* Pt3 Se10 Ti2 [P-3m1, No. 164], point defect Al(Pt) (site 1 of 2), 16.7% Al doping: PBE+D3(BJ) electronic DOS in a window of about ±0.4 eV centered on the Fermi energy 0.362 states/eV per atom
* Hf2 S1 Se3 Sn2 Te4, ultrathin sheet: PBE calculated band gap 0.00 eV
* La3Sc2InN6 [P3m1], neutral Cu interstitial, 36-atom cell, from the pure elements: PBE energy of formation 2.20 eV
* Co1 Fe2 Ni1(110) surface [P4/mmm, No. 123], 6.1 Å thick: PBEsol (remark: doubtful: the cell's symmetry or starting geometry may have kept it from a lower structure) electronic DOS in a window of about ±0.2 eV centered on the Fermi energy 0.950 states/eV per atom, spin polarization near the Fermi level -66.61 %, largest local magnetic moment (spin contribution) 2.864 μ_B
* 2H beta-GaSe, ultrathin sheet, 1-layer slab: r²SCAN+D3(BJ) electron affinity χ 3.50 eV [experiment: GaSe (phase not stated): electron affinity = 3.35 eV]
* Si2CGe [P-4m2], P substituting for C, 1 in 8: PBEsol energy of substitution -1.21 eV
* ordered Sc0.8In0.2N(010) surface [Immm, No. 71], 4.5 Å thick: SevenNet-l3i5 (machine-learned potential) surface energy 0.91 J/m2
* Li3TlSe3 [Pm-3m]: r2SCAN bulk elastic modulus 39 GPa
* C2 Si1 Zr1(11-20) surface [P3m1, No. 156], 6.6 Å thick: PBEsol surface energy 1.36 J/m2
* Na4SSe [P4/mmm], (101) surface, 7.7 Å film: AM05 electron affinity χ 1.26 eV
* Al1 As2 Ga1 In3 P3 [Cm, No. 8]: PET-MAD-S 1.6 (machine-learned potential) formation energy -0.45 eV atom⁻¹
* Co1 Ga5 Y1 [P4/mmm, No. 123]: PBE electronic DOS in a window of about ±0.4 eV centered on the Fermi energy 0.345 states/eV per atom
* Gd1 In1 N2(11-20) surface [R-3m, No. 166], 3.5 Å thick: r2SCAN largest local magnetic moment (spin contribution) 6.770 μ_B
* Ag2 Al1 F5 [P4/mmm, No. 123]: RPBE CBM effective mass 0.54 m_0
* Fe1 Ga7 Se8 [Cm, No. 8], long dopant–dopant distance: optB88-vdW (remark: doubtful: it includes the strain energy of another functional's geometry) pair interaction energy (negative = attractive) -0.243 eV
* WMoSe4 [P-6m2]: LDA calculated largest spacing between adjacent energy levels near the Fermi level 0.732 eV, calculated electronic gap between occupied and empty levels 0.732 eV [experiment: Mo0.5W0.5Se2 (monolayer, P63/mmc): optical gap = 1.65 eV (monolayer, 12 K, photoluminescence)]
* In1 O3 Sc1(001) surface [C2/m, No. 12], 6.6 Å thick: optB88-vdW ionization potential 6.87 eV
* SnSi4C5 [I-4m2], neutral Sn interstitial, 50-atom cell: HSE06@PBE calculated largest spacing between adjacent energy levels near the Fermi level 0.521 eV, calculated electronic gap between occupied and empty levels 0.342 eV
* monoclinic Ga2O3(110) surface, 12.0 Å thick: PBE (remark: doubtful: the cells may differ in a second way, such as a distortion that only some of them made, so their differences needn't come from the stated change) mean distance to the closest neighbouring atom 1.858 Å, shortest interatomic distance d_min 1.815 Å
* Al3InGa4As8 [P3m1]: r2SCAN (remark: doubtful: it includes the strain energy of another functional's geometry) formation energy -0.49 eV atom⁻¹
* ordered AlSb0.25As0.75 [P-43m, No. 215]: r2SCAN H_V (empirical estimate) 6.222 GPa, polycrystalline P-wave velocity 5.690 km/s, S-wave velocity of the polycrystalline material 3.268 km/s, Debye temperature from elastic constants 372.3 K
* Co3RuSi8 [Pm-3m]: MACE-MPA-0 (machine-learned potential) G_Hill 33.57 GPa, Young's modulus E in the Hill approximation 94.68 GPa, frequency of the highest optical mode at Γ in the computed cell 388.9 1/cm, CoSi2–RuSi2 mixing energy (Fm-3m endmembers as reference) 5.968 meV atom⁻¹
* antiperovskite Sc3AlC [Pm-3m, No. 221]: revTPSS electronic DOS in a window of about ±0.4 eV centered on the Fermi energy 0.339 states/eV per atom
* ZrPtGe [F-43m], Lu substituting for Zr, 1 in 8: PET-OMat-S (machine-learned potential) energy of substitution -0.06 eV